We ran r2SCAN+rVV10 on a two-dimensional (2D) nanosheet of calcium diiodide (CaI2) [R-3m] (1 ML) and found that its EA is 2.68 eV.
We ran PBEsol on Sc2Pt2Ga3Al(010) [Cm] (4.2-Å-thick slab) and found that its computed VBM–CBM gap is 0.00 eV.
We ran PET-OMAD-S (machine-learned potential) on Au2CuSn3(100) [C2/m] (13.0-Å-thick slab) and found that its surface formation energy is 0.89 J/m2.
We ran HSE06 on Te substituting for P in FePSe [P21/c] (1 in 12) (remark: doubtful: it includes the strain energy of another functional's geometry) and found that its substitution energy E_sub is 1.30 eV.
When the (100) surface of Ag5Al6 [C2/m] (9.3 Å film) is calculated with r2SCAN, the average nearest-neighbor distance ⟨d_NN⟩ is 2.702 Å, the separation of the film's two opposite outermost atomic planes is 8.782 Å and the shortest interatomic distance d_min is 2.613 Å.
When Ta3Mo4Cr [P4/mmm] is calculated with PBEsol (remark: without LO-TO splitting), the highest phonon wavenumber at q = 0 (without LO–TO splitting) is 304 1/cm.
We ran r2SCAN+D3(BJ) on an As-for-Se substitution (next to 2 Hg and 2 Zn) in CdHg2Zn2Se5 [F222] (1 in every 15 substituted) and found that its substitution energy E_sub is 1.68 eV.
When Mo substituting for Ru in B2 TiRu [Pm-3m] (1 in 16) is calculated with r2SCAN, the mean density of states in a window of roughly ±0.4 eV centred on E_F is 0.289 states/eV per atom.
We ran PBE0-1/3 on AgMnO2 [C2/m] (remark: not the ground state) and found that its computed largest gap near E_F is 3.365 eV, its computed gap between the highest occupied and lowest unoccupied levels is 3.365 eV and its max. atomic spin moment m_s is 3.813 μ_B. Experiment gives it a band gap of 1.43 eV (powder, indirect optical transition).
We ran HSE06 on LaTiGe(100) [P4/nmm] (4.1-Å-thick slab) and found that its work function φ is 2.65 eV.
We ran HSE06 on a thin (001)-oriented layer of TaNb2 (around 10 angstroms thick, outermost niobium swapped out for vanadium) and found that its mean density of states in a window of roughly ±0.2 eV centred on E_F is 0.768 states/eV per atom.
We ran r2SCAN+D3(BJ) on a two-dimensional (2D) nanosheet of SbSeCl [R-3m] (1 ML) (remark: doubtful) and found that its ionization energy is 6.85 eV.